Simulation summary

At the LDA level, monoclinic tantalum tungsten sulfide TaW3S8 (Cm, #8) ((100)-plane biaxial strain: +2%, cell clamped out of plane) shows an energy relative to the unstrained cell of 12.72 meV/atom and a mean in-plane stress, positive in tension of 5.894 GPa.
According to PBEsol, hexagonal Ti3Co3Ge2Si (P-6, #174) has a density of states within about 0.2 eV of the Fermi level of 0.775 states/eV per atom.
According to r2SCAN, cubic potassium magnesium hydride KMgH3 (Pm-3m, #221) (under biaxial strain of -0.75% in the (001) plane) has a volume of 13 Å³/atom. Experiment gives unstrained KMgH3 (Pm-3m) a volume of 13.04 Å³/atom (diffraction).
According to PBE+D3(BJ), tetragonal cesium rubidium lead bromide CsRbPb2Br6 (P4/mmm, #123) has a hole mass (harmonic mean over directions) of 0.141 m_e.
According to PET-OMat-S (machine-learned potential), CuAu-ordered In0.5Ga0.5P (remark: without LO-TO splitting) has a highest zone-center phonon of 325 cm-1. In the lab, In0.5Ga0.5P (alloy, F-43m) shows a highest zone-centre phonon of 372 cm⁻¹ (infrared transmission).
According to r2SCAN+rVV10, monoclinic sodium cobalt tin oxide Na2CoSnO4 (C2/m, #12) ((001)-plane biaxial strain: +2%, cell clamped out of plane) (remark: doubtful: the result may have an error that comes from the set-up or the analysis) has an electron effective mass of 0.39 m_e.
According to HSE06@PBE, ilmenite-type LiNbO3 (under biaxial strain of +1.2% in the (0001) plane) has a computed band gap of 5.9 eV. Experimentally, unstrained LiNbO3 (R3c) has an optical gap of 3.8 eV (optical absorption).
At the PBE level, trigonal manganese platinum telluride MnPtTe2 (P-3m1, #164) ([11-20] axis strained uniaxially by -0.75%) shows a mean transverse strain of 0.426 %.
At the r2SCAN level, calcite CaCO3 (R-3c, #167) shows a static dielectric constant of 8. Experimentally, it has a static permittivity of 8.67 (calcite).
According to PBE+U, monoclinic scandium manganese iron oxide Sc2Mn2Fe2O9 (P2_1/c, #14) has a formation energy of -2.4 eV/atom.
At the PBEsol level, rhombohedral indium gallium aluminum nitride In2GaAl2N5 (R3m, #160) shows a hole mass (harmonic mean over directions) of 0.435 m_e.
At the PBEsol0 level, rhombohedral BaTiO3 (R3m, #160) (under biaxial strain of +4.5% in the (0001) plane) shows a computed smallest direct gap of 5.253 eV. As measured, unstrained BaTiO3 (tetragonal, P4mm) has a smallest direct gap of 3.13 eV (single crystal, 298 K, from k^2 extrapolation, optical absorption edge).
According to PBEsol, Pd3In2PCl (R3m) has a lattice constant a of 5.711 Å, a lattice constant c of 13.83 Å, a density of 7.850 g/cm³, a mean distance to the nearest neighbour of 2.442 Å, a shortest distance from Pd to its first shell of neighbours of 2.262 Å and a longest distance from Pd to its first shell of neighbours of 2.871 Å.
At the PBE+D3(BJ) level, orthorhombic TaZrGe2O8 (Pmm2, #25) shows a formation energy of -2.2 eV/atom.
According to PBEsol, monoclinic RbMnPBr (Cc, #9) (remark: not the ground state) has a magnetic moment of 0.5 μB/atom.
According to GFN1-xTB (tight binding), rock salt AlAs has a longitudinal speed of sound in a polycrystal of 5.247 km/s, a transverse speed of sound in a polycrystal of 2.699 km/s and an elastic Debye temperature of 353.0 K. Measurements on AlAs (F-43m) find a longitudinal speed of sound of 5.7 km/s (approximate, derived from GaAs/AlAs superlattice line frequencies with elastic model, along growth axis, Raman folded acoustic phonons). Measurements on AlAs (sphalerite, F-43m) find a Debye temperature of 417 K.
At the PBE level, trigonal RuVCN (P3m1, #156) shows a density of states within about 0.2 eV of the Fermi level of 0.519 states/eV per atom.
According to PET-OMAD-S+D3(BJ) (machine-learned potential), trigonal Cd2AsCl (P3m1, #156) (under biaxial strain of -2.4% in the (0001) plane) has a volume of 27 Å³/atom.
According to optB88-vdW, Fe4CoPt2Ni (Cm) (-0.75% biaxial strain in the (001) plane) has a magnetic moment of 1.7 μB/atom.
According to LDA, hexagonal tungsten phosphide WP (P-6m2, #187) (using the NbP cell parameters) has a density of states within about 0.2 eV of the Fermi level of 0.419 states/eV per atom and a mean Fermi velocity of 6.355 10⁵ m/s.
At the PBE level, cubic Sc6Cr2CN (Fm-3m, #225) shows a density of states within about 0.2 eV of the Fermi level of 1.129 states/eV per atom, a spin polarisation near the Fermi level of 14.91 %, a shear modulus (Hill average) of 48.24 GPa, a Young's modulus (Hill average) of 123.0 GPa, an elastic constant C11 of 141.0 GPa and an elastic constant C12 of 66.41 GPa.
At the WC level, cubic GeNiSi (F-43m, #216) shows a density of states within about 0.2 eV of the Fermi level of 0.343 states/eV per atom and a mean Fermi velocity of 7.703 10⁵ m/s.
According to MS2, orthorhombic lead bismuth niobium oxide Pb2BiNbO6 (Pmm2, #25) (remark: doubtful) has a hole mass (harmonic mean over directions) of 1.538 m_e.
At the PET-OMat-S (machine-learned potential) level, trigonal indium gallium nitride InGa5N6 (P3m1, #156) (under biaxial strain of -1.5% in the (0001) plane) shows a volume of 12 Å³/atom.
At the SevenNet-0 (machine-learned potential) level, orthorhombic Sn2HfSiO8 (Cmm2, #35) (remark: without LO-TO splitting) shows a highest zone-center phonon of 790 cm-1.
According to MACE-MPA-0 (machine-learned potential), trigonal KPtS6I (P312, #149) (under biaxial strain of +0.75% in the (10-10) plane) has an energy relative to the unstrained cell of 0.285 meV/atom and a mean in-plane stress, positive in tension of 0.201 GPa.
At the rev-vdW-DF2 level, rhombohedral GeSb2Te4 (R3m, #160) shows a volume of 31 Å³/atom.
At the PBEsol level, rhombohedral chromium telluride Cr2Te3 (R-3, #148) ([0001] axis strained uniaxially by +1.2%) shows a volume of 23 Å³/atom. Experiment gives unstrained Cr2Te3 (P-31c) a volume of 24.27 Å³/atom (diffraction).
At the r2SCAN level, tetragonal strontium copper nickel arsenide SrCuNiAs2 (I-4m2, #119) shows a formation energy of -0.7 eV/atom.
At the r2SCAN level, hexagonal BAl2N3 (P6_3mc, #186) shows a hole mass (harmonic mean over directions) of 0.828 m_e.
According to WC, orthorhombic ZnGeCSe (I2_12_12_1, #24) has a volume of 17 Å³/atom.
According to PET-MAD-S 1.6 (machine-learned potential), hexagonal sodium niobium sulfide NaNbS2 (P6_3/mmc, #194) (under biaxial strain of -2.4% in the (10-10) plane) has a volume of 17 Å³/atom. Experiment gives unstrained NaNbS2 (P63/mmc) a volume of 17.81 Å³/atom (diffraction).